{"compound": "Ni3CdO4", "space_group": "Pm-3m", "system": "uniaxially strained by +1% along [111]", "method": "GGA-PBEsol", "unit-cell edge length a [Å]": 4.298, "density ρ [g/cc]": 7.374, "average distance from each atom to its closest neighbor [Å]": 2.149, "shortest bond length from Ni to its first coordination sphere [Å]": 2.149, "distance from Ni to its farthest first-shell neighbor [Å]": 2.149, "strain averaged over the two transverse directions [%]": -0.427}
{"compound": "Al2TaTi", "space_group": "P3m1", "method": "EAM (force field)", "remark": "doubtful: it relaxed to a cell whose proportions differ from the given one's by over 8%", "V/N [Å³ per atom]": 17.5}
{"compound": "As2Sb2SeS3Te2", "system": "sheet", "method": "GGA-PBE", "remark": "doubtful", "VBM depth below vacuum [eV]": 5.89}
{"compound": "InH3", "space_group": "P-3m1", "system": "at 12 GPa", "method": "GGA-PBEsol", "DOS at EF [states/eV per atom]": 0.161, "mean Fermi velocity ⟨vF⟩ [10⁵ m/s]": 7.763}
{"compound": "ordered InSb0.5As0.5", "space_group": "P-4m2", "system": "biaxially strained by +1% in the (001) plane", "method": "GGA-PBE", "strain perpendicular to the (001) plane [%]": -1.123}
{"compound": "HfO2", "space_group": "Pca21", "method": "GW (G0W0 from PBE)", "calculated lowest direct bandgap [eV]": 6.223, "experimental value": "HfO2 (monoclinic, P21/c): smallest direct gap 5.61 eV (powder, 300 K, diffuse reflectance)"}
{"compound": "CaCH2S3Cl", "space_group": "C2/m", "method": "GGA-PBEsol", "density ρ [g/cc]": 2.045, "average distance from each atom to its closest neighbor [Å]": 1.755, "unit-cell edge length a [Å]": 11.10, "b-axis lattice constant [Å]": 8.889, "cell parameter along the c axis [Å]": 8.131, "angle between the a and c axes of the conventional cell [degrees]": 131.2}
{"compound": "Mn3Zn2O8", "space_group": "C2/m", "method": "PBE+U", "unit-cell edge length a [Å]": 9.860, "b-axis lattice constant [Å]": 5.783, "cell parameter along the c axis [Å]": 5.011, "angle between the a and c axes of the conventional cell [degrees]": 101.8}
{"compound": "Ru2TaTi", "space_group": "Fm-3m", "system": "pressure: 12 GPa", "method": "LDA+SOC", "mean Fermi velocity ⟨vF⟩ [10⁵ m/s]": 3.459}
{"compound": "hexagonal-diamond Ge", "system": "biaxially strained by -2% in the (0001) plane", "method": "GFN1-xTB (tight binding)", "ΔE vs. the undeformed cell [meV per atom]": 9.375, "average in-plane stress (tensile positive) [GPa]": -3.171}
{"compound": "Ti2HfPb3S9", "space_group": "Cmmm", "method": "r²SCAN", "V/N [Å³ per atom]": 23.1}
{"compound": "HfSiO4", "space_group": "Cmmm", "system": "pressure: 3 GPa", "method": "MACE-MPA-0 (machine-learned potential)", "V/N [Å³ per atom]": 10.1, "experimental value": "HfSiO4 (I41/amd) at ambient pressure: volume 10.73 Å³/atom (diffraction)"}
{"compound": "2H-InCuO2", "system": "uniaxially strained by +2% along [0001]", "method": "mBJ", "calculated band-gap energy [eV]": 0.55}
{"compound": "Ga2Co6Mn3Ge", "space_group": "P-3m1", "method": "GGA-PBEsol", "magnetization M [μB per atom]": 1.09}
{"compound": "fluorite-type NiSi2", "method": "r²SCAN", "stiffness matrix element C44 [GPa]": 88.37, "isotropic Poisson ratio (VRH)": 0.338, "polycrystalline longitudinal sound velocity [km s⁻¹]": 7.024, "transverse sound velocity vt of the polycrystalline aggregate [km s⁻¹]": 3.473, "θD from elastic constants [K]": 493.5}
{"compound": "1T-SnSe2", "system": "uniaxially strained by -2.25% along [1-100]", "method": "PET-OMat-S+D3(BJ) (machine-learned potential)", "V/N [Å³ per atom]": 25.5, "experimental value": "unstrained SnSe2 (P-3m1): volume 25.73 Å³/atom (diffraction)"}
{"compound": "TiMg2GeO6", "space_group": "R3", "method": "GGA-PBE", "calculated lowest direct bandgap [eV]": 3.429}
{"compound": "AgBiPCl", "space_group": "Pmn21", "method": "GGA-PBEsol", "V/N [Å³ per atom]": 23.2}
{"compound": "SbVBr8", "space_group": "P2", "system": "biaxially strained by -3% in the (010) plane", "method": "PBE+D3(BJ)", "distance from V to its farthest first-shell neighbor [Å]": 2.609, "strain perpendicular to the (010) plane [%]": 2.642}
{"compound": "BaTiO3", "space_group": "Amm2", "method": "GGA-PBEsol", "lowest zone-center optical phonon frequency (negative if imaginary) [1/cm]": -77.75, "average ε∞": 6.025, "mean long-wavelength refractive index": 2.455, "experimental value": "refractive index 2.395 (orthorhombic, at 589 nm, least principal value); BaTiO3 (P4mm): electronic permittivity 5.4"}
{"compound": "AlBN2", "space_group": "P-6m2", "system": "pressure: 4 GPa", "method": "LDA (VWN)", "calculated band-gap energy [eV]": 2.02}
{"compound": "rutile TiO2", "system": "uniaxially strained by +0.75% along [001]", "method": "GGA-PBEsol", "ΔE vs. the undeformed cell [meV per atom]": 0.713, "uniaxial stress (tension positive) [GPa]": 2.849}
{"compound": "ZnMnMg2O4", "space_group": "P4mm", "method": "SevenNet-l3i5 (machine-learned potential)", "remark": "not the ground state", "stiffness matrix element C44 [GPa]": 76.30, "isotropic Poisson ratio (VRH)": 0.290, "polycrystalline longitudinal sound velocity [km s⁻¹]": 6.838, "transverse sound velocity vt of the polycrystalline aggregate [km s⁻¹]": 3.720, "θD from elastic constants [K]": 569.0}
{"compound": "In2NiCu3Ag2", "space_group": "R3m", "system": "pressure: 3 GPa", "method": "LDA", "density of states within about 0.2 eV of the Fermi energy [states/eV per atom]": 0.344}